First-principles data

| crystal | symmetry | system | observed | functional | remark | result |
|---|---|---|---|---|---|---|
| pyrite-type zinc disulfide | - | - | band gap = 2.7 eV | B3LYP | - | calculated band gap 2.79 eV |
| δ-cesium lead triiodide | Pnma, no. 62 | geometry optimized at the r²SCAN+rVV10 level | - | G₀W₀@HSE06 | - | calculated least direct gap 4.14 eV |
| marcasite-type FeSe2 | Pnnm | - | - | optB88-vdW | - | spin moment of Fe 0.00 μB |
| Fe$_2$CoGa | F$\bar{4}$3m, no. 216 | - | - | PBE0 | - | formation energy -0.10 eV per atom |
| Ba$_2$YInTe$_5$ | Cmc2$_1$, no. 36 | - | volume = 35.49 Å³/atom (153 K, diffraction) | DFT (r2SCAN) | - | volume 37.4 Å³ per atom |
| NaCl-type thulium monotelluride | - | 4f states included as valence states | zone-centre TO phonon = 115 cm⁻¹ (IR reflectivity) | DFT (PBE) | without LO-TO splitting | highest zone-center phonon frequency 119 cm⁻¹ |
| GdPdBi | F$\bar{4}$3m, no. 216 | - | band gap = 0.08 eV (polycrystal, Arrhenius slope of high-temperature resistivity) | HSE06+D3 | - | calculated band gap 0.36 eV |
| titanium trisulfide | P2$_1$/m, no. 11 | - | volume = 18.12 Å³/atom (293 K, diffraction) | r2SCAN-L | - | volume 19.2 Å³ per atom |